Q: What does optB88-vdW give for K2ScF5 (P4/mmm)?
A: The mean electron mass is 0.63 m_e.

Task: estimate the optB86b-vdW result for Sn2Pb3SeTe4 (R3m) (remark: doubtful).
Answer: mean electron mass 0.13 m_e

Task: estimate the HSEsol result for Co2CuAl (Fm-3m) (on the lattice of Rh2CuAl) (remark: doubtful).
Answer: lowest optical phonon at the zone centre (negative if imaginary) 181.1 cm⁻¹

Task: estimate the r²SCAN result for Cd3In3P3Se2S (Cm) (remark: without LO-TO splitting).
Answer: top optical phonon 342 cm-1

Task: estimate the PBEsol result for ordered Al0.75Ga0.25Sb (P-43m).
Answer: mean lattice thermal conductivity at 300 K 33.48 W/(m K) and mean lattice thermal conductivity at 300 K with a single isotope of each element 34.12 W/(m K)

Task: estimate the LDA result for Mg2CuGaTe4 (I-42m).
Answer: energy of formation -0.49 eV/atom

Task: estimate the B3LYP result for AlBiO4 (Cmmm).
Answer: theoretical smallest direct gap 1.699 eV

Q: What does HSE06 give for ordered ZnSe0.25Te0.75 (R-3m) (keeping the Sn4SeTe3 lattice)?
A: The theoretical band gap is 0.00 eV.

Measurements on unstrained BaO (Fm-3m) find a band gap of 3.95 eV.
Q: What does PBEsol give for NiAs-type BaO (P63/mmc) (-3% biaxial strain in the (11-20) plane, other dimensions held)?
A: The theoretical band gap is 2.35 eV.

Q: What does HSE06+D3(BJ) give for CoAsO4 (C2/m) (at p = 2 GPa)?
A: The theoretical smallest direct gap is 4.621 eV.

Task: estimate the PBEsol result for TaW2Mo5 (I4/mmm) (remark: without LO-TO splitting).
Answer: top optical phonon 257 cm-1

Task: estimate the DD-RSH-CAM result for TaPtGa (F-43m) (ε_[110] = -2%, uniaxial).
Answer: theoretical band gap 0.90 eV

Task: estimate the PBEsol result for NbFeAs (F-43m).
Answer: hole mass (harmonic mean over directions) 0.897 m_e, shear modulus (Hill average) 103.4 GPa, Young's modulus (Hill average) 266.2 GPa, elastic constant C11 356.4 GPa and elastic constant C12 135.0 GPa

Q: What does rVV10 give for AsSeCl (P3m1)?
A: The lowest optical phonon at the zone centre (negative if imaginary) is 97.75 cm⁻¹.

Q: What does PBEsol give for Mg4NiZn3 (P4/mmm) (remark: without LO-TO splitting)?
A: The top optical phonon is 311 cm-1.

Q: What does rSCAN give for RbAg2H2F (I4/mmm)?
A: The theoretical band gap is 1.40 eV.